crystal; symmetry; system; method; remark; result; experiment
CuHg2GaTe3S; Cm, monoclinic; -; r2SCAN; -; heat of formation -0.3 eV per atom; -
SnGe6STe6; Cm; neutral Ge vacancy (site 3 of 6), 42-atom cell, from the pure elements; PBEsol; doubtful; E_form 0.7 eV; -
MgPbSnS3; P3m1; (11-20) surface, 5.9 Å film; SCAN+rVV10; -; ionization potential 4.5 eV; -
TaAuAl; P4/nmm; (001) surface, 8.7 Å film; LDA; doubtful; vacuum work function 4.9 eV; -
LuYO4; -; thin film exposing the (010) face, about 7 Å thick (on the ordered crystal's own axes); HSE06; -; computed minimum direct energy gap 4.035 eV; -
Cd2Sn2PSb3; C2, monoclinic; -; rev-vdW-DF2; doubtful: it includes the strain energy of another functional's geometry; heat of formation 0.0 eV per atom; -
Cs2AgCuBr6; I4/mmm, tetragonal; barium at the cesium position, 12.5% Ba; PBEsol; doubtful: the moment doesn't fit the electron count, so bands are partly filled on this k-mesh; "net μ_spin per cell 0.726 Bohr magnetons; highest spin magnetic moment among all atomic sites 0.072 Bohr magnetons"; -
TiNb2Ge6; C222, orthorhombic; (001)-oriented surface, 20.3 Å film; HSE06; -; vacuum work function 4.2 eV; -
La2BiS; R-3m, rhombohedral; -; HISS; -; N(E) within ~0.4 eV of EF 0.364 states/eV per atom; -
Pt5Ag6; -; thin film exposing the (100) face, about 9 Å thick ({211} on the underlying cubic axes), with Au for the outermost Pt; vdW-DF-cx; -; vacuum work function 4.9 eV; -
YZn6Ga2; P4/mmm; Ti substituting for Y, 1 in 4; HSE06; -; substitution energy E_sub 2.4 eV; -
Li3Hg2In3Se3S5; P1, triclinic; -; PBEsol; -; V/N 24 Å³/atom; -
Ba2Cu2BiS5; C2/m, monoclinic; (010)-oriented surface, 4.0 Å film; HSE06; -; N(E) within ~0.2 eV of EF 0.434 states/eV per atom; -
La5Sn2Ge; Pbam, orthorhombic; (010)-oriented surface, 19.0 Å film; mBEEF; -; vacuum work function 2.7 eV; -
CdSnGeO5; C2/c, monoclinic; -; PBEsol+D3(BJ); -; "computed largest spacing between adjacent energy levels near the Fermi level 1.602 eV; computed energy of the lowest unoccupied state relative to the highest occupied state 1.602 eV"; -
CoNi7Si2Ge2; Pm; Al substituting for Ni (next to 1 Co, 1 Ge, 7 Ni and 4 Si), 1 in 14; LDA; doubtful: it includes the strain energy of another functional's geometry; substitution energy E_sub 0.8 eV; -
CuGePSe; R3m, rhombohedral; arsenic at the selenium position, 1 in 13; HSE06; doubtful: it includes the strain energy of another functional's geometry; substitution energy E_sub 1.4 eV; -
Ge7Si2C3; Cm, monoclinic; neutral germanium monovacancy (site 1 of 7), 36-atom cell; r2SCAN; -; "average outward breathing displacement of the defect's nearest neighbours -0.277 Å; largest host-atom relaxation distance 0.414 Å"; -
MgHf2Zr; P4mm, tetragonal; -; PET-OMAD-S (machine-learned potential); -; min. optical phonon freq. at Γ (imag. as negative) 89.50 cm⁻¹; -
TiHg; -; (101) film, about 14 Å thick, with Cd for the outermost Hg; HSE06; doubtful; vacuum work function 4.5 eV; -
Au8Al; I4/mmm, tetragonal; -; AM05; -; N(E) within ~0.4 eV of EF 0.327 states/eV per atom; -
HfCrRuAl; F-43m; (110) surface, 19.8 Å film; PBEsol; -; surface energy per unit area 2.5 J m-2; -
La5Ga2Sn; I4/mcm, tetragonal; neutral tin-on-gallium antisite, 32-atom cell; r2SCAN; -; "average outward breathing displacement of the defect's nearest neighbours -0.010 Å; largest host-atom relaxation distance 0.122 Å"; -
delta-YH2; Fm-3m; -; HSE06; -; V/N 12 Å³/atom; volume 12.02 Å³/atom (diffraction)
Nb4CrN5; I4/m, tetragonal; (100)-oriented surface, 10.3 Å film; MACE-MPA-0 (machine-learned potential); -; surface energy per unit area 1.1 J m-2; -
AlIn2GaPAs3; Cm; -; HSE06; doubtful: it includes the strain energy of another functional's geometry; energy of mixing ΔE_mix (reference states: In3GaPAs3 and Al3GaPAs3, both in space group P3m1) 4.101 meV per atom; -
CsAcSSe; R3m, rhombohedral; -; MACE-MPA-0 (machine-learned potential); -; V/N 38 Å³/atom; -
Zr4PtAg; P4/mmm, tetragonal; -; PBEsol; -; "N(E) within ~0.2 eV of EF 0.540 states/eV per atom; Hill-averaged shear modulus GH 52.53 GPa; VRH-averaged elastic modulus E 138.9 GPa; elastic stiffness c11 203.8 GPa; elastic stiffness c12 89.67 GPa; elastic stiffness c13 109.5 GPa"; -
K2Na2SSe; P4mm; neutral K interstitial, 24-atom cell; HSE06; -; "computed largest spacing between adjacent energy levels near the Fermi level 3.041 eV; computed energy of the lowest unoccupied state relative to the highest occupied state 0.000 eV"; -
Y3PtAl3Ge2; P-62m, hexagonal; -; LDA; doubtful: it includes the strain energy of another functional's geometry; heat of formation -1.0 eV per atom; -
IrAsTe; P213, cubic; (001)-oriented surface, 15.4 Å film; r²SCAN+rVV10; -; surface energy per unit area 1.4 J m-2; -
Sr2TeSe5; Cmm2, orthorhombic; -; B3LYP; -; median optical transition energy E_med 5.034 eV; -